Calculations on ordered Hg0.5Mg0.5Se [P3m1] (1 GPa) with PBE0 yield a calculated electronic band gap of 1.8 eV.
With DFT (r2SCAN), we obtain for cubic perovskite PbZrO3 a formation enthalpy of -2.7 eV per atom.
With DFT-PBEsol, we obtain for L12 MnPt3 a minimum optical phonon frequency ω_min at the Γ point (imaginary modes negative) of 125.0 cm^-1.
With DFT-PBEsol, we obtain for CdSn4S5 [I4/mmm] (+0.75% biaxial strain in the (001) plane) an εzz (z normal to the (001) plane) of -0.161 %.
As measured, V3Ga (A15, Pm-3n) at ambient pressure has a = 4.82 Å. As measured, V3Ga (Pm-3n) at ambient pressure has a density of 6.64 g/cm³ (x-ray lattice parameters). Calculations on A15 V3Ga (8 GPa) with DFT-PBEsol yield a lattice parameter a of 4.660 angstrom, a crystal density of 7.302 g/cm3, a mean nearest-neighbour distance of 2.399 angstrom, a shortest center-to-vertex distance in the Ga coordination polyhedron of 2.605 angstrom, a maximum first-shell Ga–neighbour separation r_max of 2.605 angstrom and a volume strain εV of -3.891 %.
As measured, Ni2CuSn (Fm-3m) has a volume of 13.05 Å³/atom (diffraction). With PET-OMat-S (machine-learned potential), we obtain for the Ni-Cu-Sn compound Ni2CuSn [P-6m2] a V/N of 15 Å^3/atom.
Calculations on an atomically thin sheet of ordered GeTe0.75Se0.25 with r2SCAN+rVV10 yield an ionization potential (IP) of 4.4 eV.
When CrTe (P63/mmc) is measured, the saturation moment per atom is 1.25 μB. Calculations on NiAs-type CrTe [P63/mmc] with DFT-PBEsol (remark: not the ground state) yield a net magnetization of 0.0 Bohr magnetons per atom.
With PW91, we obtain for TiGe [P63/mmc] (remark: doubtful: it includes the strain energy of another functional's geometry) a formation enthalpy of -0.2 eV per atom.
With DFT (LDA), we obtain for barium tin oxide (BaSnO2) [P4mm] (-0.75% (001) biaxial strain) (remark: doubtful: it relaxed to a cell whose proportions differ from the given one's by over 8%) a V/N of 17 Å^3/atom.
With DFT-PBE, we obtain for ordered W0.5Mo0.5O2 [Cmmm] a lattice parameter a of 7.012 angstrom, a unit-cell parameter b of 7.044 angstrom, a lattice parameter c of 2.719 angstrom, a crystal density of 8.503 g/cm3 and a mean nearest-neighbour distance of 1.979 angstrom.
With DFT-PBE, we obtain for an atomically thin sheet of indium selenide (InSe) an EA of 4.6 eV.
With PET-MAD-S 1.6 (machine-learned potential), we obtain for antifluorite Li2O (+1.2% (110) biaxial strain) a ΔE vs. the undeformed cell of 1.538 meV per atom and an average in-plane stress (σxx + σyy)/2 (tensile > 0) of 2.546 GPa.
With PET-OMat-S (machine-learned potential), we obtain for barium iron phosphide (BaFe2P2) [I4/mmm] (-3% biaxial strain in (100), no Poisson relaxation) a ΔE vs. the undeformed cell of 21.88 meV per atom and an average in-plane stress (σxx + σyy)/2 (tensile > 0) of -6.752 GPa.
In experiments on VO (Fm-3m), the volume is 8.57 Å³/atom (diffraction). With MACE-MPA-0 (machine-learned potential), we obtain for vanadium oxide (VO) [I4/mmm] a V/N of 11 Å^3/atom.
With AM05, we obtain for CsLiSO [P3m1] a CBM effective mass of 0.68 m0.